DFT results

[LDA] tetragonal ordered GaP0.5As0.5 in P-4m2: computed E_gap = 1.0 eV; vs measured: GaP0.5As0.5 (alloy, F-43m): band gap 2.0 eV (300 K)